Simulation summary

| crystal | space group | theory | result | measured |
|---|---|---|---|---|
| ilmenite-type magnesium metagermanate | - | r2SCAN | calculated band gap 4.86 eV | MgGeO3 (Pbca): optical gap = 5.68 eV (polycrystal, 295 K, diffuse reflectance) |
| MgB2N2 | P6_3/mmc, hexagonal | r2SCAN | density 3.41 g/cm³; cohesive energy 5.44 eV/atom | - |